DFT results

CuAu-I ordered InGaAs2 (space group P-4m2), +3% uniaxial strain along [110] by PET-MAD-S 1.6 (machine-learned potential) → V/N 25.8 Å³/atom
TiSi4C5 (space group Imm2) by PET-MAD-S 1.6 (machine-learned potential) → K0 208 GPa
PbZnTe2 (space group R-3m), P = 1 GPa by DFT-r2SCAN → relative volume change -1.893 %
BaSrZr2O6 (space group Fm-3m) by HSEsol (remark: doubtful: it includes the strain energy of another functional's geometry) → energy difference ΔE with respect to the Amm2 ordered configuration 3.404 meV per atom
YGaAlN3 (space group Imm2) by DFT-PBEsol → V/N 10.9 Å³/atom
CuAl3 (space group R-3m) by DFT-PBE → lattice parameter along the a axis 2.829 Å, c-axis lattice parameter 26.31 Å, crystal density 3.946 g/cm³, mean NN distance 2.663 Å
LaTaO4 (space group P-4m2) by SevenNet-0 (machine-learned potential) (remark: without LO-TO splitting) → highest phonon wavenumber at q = 0 (without LO–TO splitting) 662 cm⁻¹ [observed: LaTaO4 (P21/c): highest zone-centre phonon = 832 cm⁻¹ (polycrystal, 97.5% dense, infrared reflectivity fit)]
SrPbTi2O6 (space group Pmm2) by DFT-r2SCAN (remark: doubtful) → mh* (harmonic average over directions) 1.432 m_e